DFT results

crystal; symmetry; theory; result; experiment
NiCoFe; I4mm; PET-OMat-S (machine-learned potential); "elastic constant C44 83.90 GPa; ν_VRH 0.351; polycrystalline P-wave velocity 5.323 km s⁻¹; polycrystalline transverse sound velocity 2.547 km s⁻¹; Debye temperature from elastic constants 382.1 K"; NiCoFe (alloy, Fm-3m): Poisson's ratio = 0.34 (isotropic average from single-crystal sound velocities)
Ca2BaF6; P-3m1; SevenNet-l3i5 (machine-learned potential); elastic constant C44 36.13 GPa; -
ZnRu2Si; P4/mmm; PET-OMAD-S (machine-learned potential); "elastic constant C44 113.0 GPa; ν_VRH 0.304; polycrystalline P-wave velocity 5.920 km s⁻¹; polycrystalline transverse sound velocity 3.142 km s⁻¹; Debye temperature from elastic constants 448.1 K"; -
AlRu2Ta; P4/mmm; MACE-MPA-0 (machine-learned potential); elastic constant C44 120.8 GPa; -
AlRuTi2; P4/mmm; MACE-MPA-0 (machine-learned potential); "elastic constant C44 69.19 GPa; ν_VRH 0.333; polycrystalline P-wave velocity 5.549 km s⁻¹; polycrystalline transverse sound velocity 2.775 km s⁻¹; Debye temperature from elastic constants 374.6 K"; -
rhombohedral In2O3; -; DFT (LDA); "elastic constant C44 62.67 GPa; ν_VRH 0.336; polycrystalline P-wave velocity 5.971 km s⁻¹; polycrystalline transverse sound velocity 2.968 km s⁻¹; Debye temperature from elastic constants 426.1 K"; -
ZrHf5N6; P-6m2; PET-OMat-S (machine-learned potential); "elastic constant C44 116.6 GPa; ν_VRH 0.249"; -
BiNbLi2O6; R-3; MACE-MPA-0 (machine-learned potential); "elastic constant C44 79.16 GPa; ν_VRH 0.259; polycrystalline P-wave velocity 6.039 km s⁻¹; polycrystalline transverse sound velocity 3.444 km s⁻¹; Debye temperature from elastic constants 499.1 K"; -
Nb2Li16P8O; R-3; MACE-MPA-0 (machine-learned potential); "elastic constant C44 29.54 GPa; frequency of the highest optical mode at Γ in the computed cell 425.1 cm-1; ν_VRH 0.253; polycrystalline P-wave velocity 6.459 km s⁻¹; polycrystalline transverse sound velocity 3.713 km s⁻¹; Debye temperature from elastic constants 486.8 K"; -
Zn4CdS4Te; R3m; DFT-PBE; "elastic constant C44 21.23 GPa; ν_VRH 0.310; polycrystalline P-wave velocity 4.503 km s⁻¹; polycrystalline transverse sound velocity 2.365 km s⁻¹; Debye temperature from elastic constants 276.4 K"; -
SnZrBa2O6; P4/mmm; MACE-MPA-0 (machine-learned potential); "elastic constant C44 79.18 GPa; ν_VRH 0.250; polycrystalline P-wave velocity 6.234 km s⁻¹; polycrystalline transverse sound velocity 3.598 km s⁻¹; Debye temperature from elastic constants 481.8 K"; -
VInO3; R32; PET-OMat-S (machine-learned potential); elastic constant C44 58.39 GPa; -